{"compound": "Al5 Ga1 In2 S4 Te4", "space_group": "Cm, monoclinic", "system": "under biaxial strain of +2.4% in the (100) plane", "method": "PET-OMAD-S+D3(BJ) (machine-learned potential)", "E_strain [meV/atom]": 5.704, "average of the two in-plane principal stresses (tension taken as positive) [GPa]": 1.418}
{"compound": "I1 O6 Pb1 Sc1", "space_group": "P312, trigonal", "system": "with the lattice vectors of GaPbIO6", "method": "LDA", "calculated band gap [eV]": 1.00}
{"compound": "C4HN5", "space_group": "P21/c", "system": "+0.8% biaxial strain in the (010) plane", "method": "DD-r2SCANH", "calculated direct gap Eg,dir [eV]": 6.947}
{"compound": "δ-GaSe", "space_group": "P63mc", "system": "+3.6% shear strain between [11-20] and [0001]", "method": "r2SCAN+D3(BJ)", "calculated band gap [eV]": 1.42, "measured": "GaSe (P63mc): band gap 2.3 eV (film, 3 layers, 77 K, scanning tunnelling spectroscopy)"}
{"compound": "Hg2 Mg4 S1 Te5", "space_group": "P3m1, trigonal", "system": "under 3 GPa pressure", "method": "optB88-vdW", "volume [Å^3/atom]": 24.9}
{"compound": "Nb1 Se1", "space_group": "P4/nmm, tetragonal", "method": "HSE06", "remark": "doubtful", "⟨vF⟩ [10⁵ m/s]": 5.459}
{"compound": "Cu4 Hf1 Y1 Zr6", "space_group": "I4mm, tetragonal", "method": "r2SCAN", "mass density [g/cm³]": 7.500, "average distance from each atom to its closest neighbor [Å]": 2.859, "a-axis length [Å]": 4.575, "unit cell dimension c [Å]": 22.61, "mean distance between the hafnium site and the 13 closest atoms [Å]": 3.154}
{"compound": "YCu2BiO2Se2", "space_group": "Cmm2", "method": "r2SCAN", "longest Y–X distance (X = first-shell neighbor) [Å]": 2.279}
{"compound": "Al2 Au1 Co2 Fe1 Ti2", "space_group": "P-4m2, tetragonal", "system": "under biaxial strain of +1.5% in the (001) plane", "method": "r2SCAN", "magnetic moment [Bohr magnetons per atom]": 0.18}
{"compound": "Cr1 F5 Mg1", "space_group": "C2/c, monoclinic", "system": "up-up-down-down magnetic structure", "method": "PBEsol", "average distance from each atom to its closest neighbor [Å]": 1.895}
{"compound": "Ge4 Ni4 Ti3", "space_group": "Immm, orthorhombic", "system": "under biaxial strain of +1% in the (001) plane", "method": "r2SCAN", "longest Ti–X distance (X = first-shell neighbor) [Å]": 2.807, "strain perpendicular to the (001) plane [%]": -0.623}
{"compound": "Hg2 Mg1 S1 Te2", "space_group": "I-4m2, tetragonal", "system": "under biaxial strain of -0.5% in the (110) plane", "method": "HSE06", "calculated band gap [eV]": 0.98}
{"compound": "Zr3TiO8", "space_group": "P-43m", "system": "at 5 GPa", "method": "r2SCAN", "remark": "doubtful: two programs disagree under PBEsol", "average electron effective mass [m₀]": 2.00}
{"compound": "C6H5FN2", "space_group": "P-1, triclinic", "system": "under 6 GPa pressure", "method": "r2SCAN+D4", "remark": "doubtful", "average electron effective mass [m₀]": 3.46}
{"compound": "Fe3 S4 Zn1", "space_group": "P-43m, cubic", "method": "LDA", "remark": "not the ground state; doubtful", "ΔEf [eV per atom]": -0.35}
{"compound": "Cs2 F5 Ni1", "space_group": "P4/mmm, tetragonal", "method": "HSE06", "ΔEf [eV per atom]": -2.53}